{"formula": "YScV2O8", "sg": "#82", "xc": "DFT (LDA)", "volume [Å³ per atom]": 10.6}
{"formula": "Pb3SnSSe3", "sg": "#8", "xc": "hybrid DFT (HSE06)", "energy of formation [eV per atom]": -0.54}
{"formula": "BaMgAl", "sg": "#139", "case": "ε_[110] = -2%, uniaxial", "xc": "TM", "volume [Å³ per atom]": 30.5}
{"formula": "Hf3Mg2", "sg": "#166", "xc": "DFT (r2SCAN)", "density [g/cm³]": 9.021, "mean distance to the nearest neighbour [Å]": 2.925, "lattice constant a [Å]": 4.950, "lattice constant c [Å]": 15.20, "mean distance from the Hf site to its 8 nearest neighbours [Å]": 3.071}
{"formula": "distrontium copper trioxide (Sr2CuO3)", "sg": "#71", "xc": "PET-MAD-S 1.6 (machine-learned potential)", "lowest optical phonon at the zone centre (negative if imaginary) [cm⁻¹]": 119.9}
{"formula": "Mo3Cu", "sg": "P2/m", "xc": "DFT-PBEsol", "transverse speed of sound in a polycrystal [km/s]": 2.771, "elastic Debye temperature [K]": 380.6}
{"formula": "D019 MoCo3", "sg": "P63/mmc", "xc": "vdW-DF-C09", "remark": "doubtful: it includes the strain energy of another functional's geometry", "energy of formation [eV per atom]": -0.12, "measured": "formation enthalpy = -21.2 kJ/mol, or -0.05493 eV/atom (298 K, solid-electrolyte emf data)"}
{"formula": "ordered Ba0.25Ca0.75Te", "sg": "#221", "xc": "DFT-PBEsol", "lowest optical phonon at the zone centre (negative if imaginary) [cm⁻¹]": 38.84, "mean electronic relative permittivity": 6.851, "long-wavelength refractive index (mean over directions)": 2.617, "birefringence (extraordinary less ordinary index)": 0.000}
{"formula": "LiYS2", "sg": "#141", "xc": "hybrid DFT (HSE06)", "theoretical smallest direct gap [eV]": 2.949}
{"formula": "TaZr2Mn", "sg": "#71", "xc": "hybrid DFT (HSE06)", "theoretical band gap [eV]": 0.00}
{"formula": "W2Mo2Te5SSe2", "sg": "Pm", "xc": "hybrid DFT (HSE06)", "theoretical band gap [eV]": 1.18}
{"formula": "AlB2-type manganese diboride", "sg": "#191", "case": "strained +2.25% in shear between [0001] and [11-20]", "xc": "r²SCAN+rVV10", "density of states within about 0.4 eV of the Fermi level [states/eV per atom]": 0.144, "largest spin moment on one atom [μB]": 3.032, "measured": "unstrained MnB2 (P6/mmm): ordered moment = 2.6 μB (for Mn, 77 K)"}
{"formula": "Co3Al2", "sg": "#166", "xc": "hybrid DFT (HSE06)", "theoretical band gap [eV]": 0.00}
{"formula": "calcium metaplumbate (CaPbO3)", "sg": "#148", "case": "in the unit cell of CaSnO3", "xc": "DFT (r2SCAN)", "lowest optical phonon at the zone centre (negative if imaginary) [cm⁻¹]": 104.6, "mean electronic relative permittivity": 4.244, "long-wavelength refractive index (mean over directions)": 2.060, "birefringence (extraordinary less ordinary index)": -0.132}
{"formula": "Cs2TlVSe4", "sg": "#121", "case": "P = 0.5 GPa", "xc": "DFT-PBEsol", "remark": "without LO-TO splitting", "top optical phonon [cm⁻¹]": 383}
{"formula": "In2CuAu", "sg": "Amm2", "xc": "DFT (r2SCAN)", "volume [Å³ per atom]": 19.7}
{"formula": "MoSi2C3", "sg": "#156", "xc": "DFT-PBEsol", "remark": "without LO-TO splitting", "top optical phonon [cm⁻¹]": 790}
{"formula": "MnNiPdS6", "sg": "#149", "xc": "r²SCAN+rVV10", "remark": "not the ground state", "energy of formation [eV per atom]": -0.52}
{"formula": "Ir2CoAl3", "sg": "#164", "xc": "SevenNet-l3i5 (machine-learned potential)", "bulk modulus [GPa]": 231}
{"formula": "Li4HgSb2", "sg": "#166", "xc": "DFT (r2SCAN)", "remark": "doubtful", "mean electron mass [electron masses]": 0.38}
{"formula": "TlPbBr3", "sg": "#161", "xc": "DFT-PBEsol", "static permittivity": 19.1}
{"formula": "calcium hexafluoroplumbate(IV) (CaPbF6)", "sg": "#225", "case": "P = 6 GPa", "xc": "SCAN+rVV10", "theoretical smallest direct gap [eV]": 4.931}
{"formula": "beta-gallia", "case": "under biaxial strain of -2% in the (001) plane", "xc": "SevenNet-l3i5 (machine-learned potential)", "volume [Å³ per atom]": 10.7, "measured": "unstrained Ga2O3 (C2/m): volume = 10.44 Å³/atom (273 K, diffraction)"}
{"formula": "TiPd7", "sg": "#139", "case": "under biaxial strain of -1.2% in the (100) plane", "xc": "PET-OMAD-S (machine-learned potential)", "energy relative to the unstrained cell [meV/atom]": 2.746, "mean in-plane stress, positive in tension [GPa]": -2.579}
{"formula": "ZnSnCl6", "sg": "#148", "xc": "DFT-PBEsol", "mean electron mass [electron masses]": 0.48}
{"formula": "Bi3AsSe6", "sg": "R3m", "case": "+2% biaxial strain in the (0001) plane, other dimensions held", "xc": "r²SCAN+D3(BJ)", "remark": "without LO-TO splitting", "top optical phonon [cm⁻¹]": 196}
{"formula": "Sr2CaSnTe4", "sg": "#10", "xc": "HISS+SOC", "theoretical band gap [eV]": 2.28}
{"formula": "Ga3SnCN3", "sg": "#6", "xc": "hybrid DFT (HSE06)", "theoretical smallest direct gap [eV]": 1.768, "hole mass (harmonic mean over directions) [m_e]": 0.415}
{"formula": "La2Pb2S3OCl2", "sg": "#6", "xc": "DFT (r2SCAN)", "mean electron mass [electron masses]": 0.45}
{"formula": "FePt2Ni", "sg": "#123", "xc": "DFT-PBEsol", "volume [Å³ per atom]": 13.2}
{"formula": "CuGaSeS", "sg": "#9", "xc": "DFT-PBEsol", "hole mass (harmonic mean over directions) [m_e]": 0.231, "shear modulus (Hill average) [GPa]": 33.99, "Young's modulus (Hill average) [GPa]": 89.08, "highest zone-centre vibration of the computed cell [cm⁻¹]": 335.3, "energy of mixing from CuGaSe2 and CuGaS2 in the I-42d structure [meV/atom]": 4.465, "Poisson's ratio (Hill average)": 0.310}
{"formula": "zinc-blende indium(III) nitride", "case": "under biaxial strain of -3% in the (110) plane", "xc": "hybrid DFT (HSE06)", "theoretical band gap [eV]": 0.55, "measured": "unstrained InN (zincblende, F-43m): band gap = 0.61 eV (direct)"}